Computed values

According to vdW-DF, simple cubic antimony (started as Pm-3m) has a volume of 32.3 Å³ per atom. Measurements on it find a volume of 31.55 Å³/atom (diffraction).

At the GFN1-xTB (tight binding) level, ordered Ge0.125Si0.875C in P3m1 shows a volume of 11.4 Å³ per atom.

According to PET-MAD-S 1.6 (machine-learned potential), Li4AgCuBi2 in R3m has a volume of 18.3 Å³ per atom.

According to MEAM (force field), copper in Fm-3m (at 2.5 GPa) has a volume of 11.6 Å³ per atom. When Cu (Fm-3m) at ambient pressure is measured, the volume is 11.50 Å³/atom (diffraction).

At the GGA-PBE level, LaPt2GeSi in Pmm2 (+3% biaxial strain in the (100) plane) shows a volume of 20.0 Å³ per atom.

According to PBE+U, K2CoMnF8 in P21/c has a volume of 14.6 Å³ per atom.

According to GGA-PBEsol, ordered Cd0.375Zn0.625 in Pmm2 (at 3 GPa) has a volume of 16.1 Å³ per atom.

According to GGA-PBEsol, HfVS4 in P21/c has a volume of 18.6 Å³ per atom.

At the PET-OMAD-S (machine-learned potential) level, Ti2HfCN2 in Immm (at 16 GPa) shows a volume of 9.7 Å³ per atom.

At the LDA level, wurtzite InSb in P63mc (+3% biaxial strain in the (11-20) plane) shows a volume of 35.1 Å³ per atom. When unstrained InSb (F-43m) is measured, the volume is 33.85 Å³/atom (diffraction).

At the PET-OMAD-S (machine-learned potential) level, Ta5Ge3 in I4/mcm (+1% biaxial strain in the (001) plane) shows a volume of 16.4 Å³ per atom.

According to rVV10, TaWS2Se2 in P3m1 has a volume of 20.7 Å³ per atom.

At the MACE-MPA-0 (machine-learned potential) level, ZnTiCo6C2 in P4/mmm shows a volume of 10.4 Å³ per atom.

At the SevenNet-l3i5 (machine-learned potential) level, nickel germanide in Pm-3m shows a volume of 12.9 Å³ per atom. When NiGe (Pnma) is measured, the volume is 13.40 Å³/atom (diffraction).

At the PET-MAD-S 1.6 (machine-learned potential) level, ordered Hf0.5Zr0.5O2 in Pc shows a volume of 11.3 Å³ per atom.

According to GGA-PBE, PdIr in R-3m (+2.4% biaxial strain in the (0001) plane) has a volume of 15.3 Å³ per atom.